C10H6O4N4 (Fmmm): theory against experiment

Volume. Calculations give 9.499 Å³/atom with r2SCAN+D3(BJ)-ATM, 9.409 Å³/atom with r2SCAN+D3(BJ), 9.29 Å³/atom with r2SCAN+rVV10, 9.564 Å³/atom with rVV10, 9.658 Å³/atom with PET-MAD-S 1.6+D3(BJ) (machine-learned potential), 9.709 Å³/atom with HSE06+D3(BJ), 9.197 Å³/atom with vdW-DF3-opt1 and 8.827 Å³/atom with LDA. Experiment gives 9.86 Å³/atom (293 K, diffraction).